formula & symmetry & system & functional & result & lab value \\
\hline
L11 PtCo & R-3m & - & PBE & magnetic moment per atom 1.1 μB/atom & PtCo (L1_0, P4/mmm): saturation moment per atom = 0.95 μB (sample only partially ordered, neutron diffraction) \\
CdCl2 & R-3m & +3% shear strain between [0001] and [1-100] & LDA & calculated energy gap 3.0 eV & unstrained CdCl2 (R-3m): band gap = 6.4 eV (single crystal, near-normal-incidence reflectance) \\
NiCuSe₂S₂ & P2/m, monoclinic & +2.25% shear strain between [010] and [100] & PBEsol & density of states N(E) averaged over approximately E_F ± 0.2 eV 0.547 states/eV per atom; strain energy per atom 0.437 meV/atom; σ_shear 0.343 GPa & - \\
ordered Si₀.₅Sn₀.₅ & R3m, rhombohedral & -1.5% uniaxial strain along [11-20] & PBE & cell length c 53.02 Å; theoretical density 4.402 g/cm3; mean nearest-neighbour distance 2.553 Å; shortest bond length from Sn to its first coordination sphere 2.602 Å; distance from tin to the furthest atom in its first coordination sphere 2.877 Å; mean lateral strain ε_lat 0.397 % & - \\